{"formula": "3R β-CuSCN", "sg": "R3m", "xc": "r2SCAN meta-GGA", "average linear thermal expansion coefficient at 300 K [10⁻⁶/K]": 13.6, "αL (full QHA, 300 K) [10⁻⁶/K]": 14.8, "Gruneisen constant at 300 K": 0.94, "isochoric temperature derivative of pressure at 300 K [MPa/K]": 1.8, "ΔVZP/V_static [% of volume]": 0.72, "300 K volume [Å³/atom]": 17.22, "measured": "CuSCN (Pbca): volume = 16.53 Å³/atom (diffraction)"}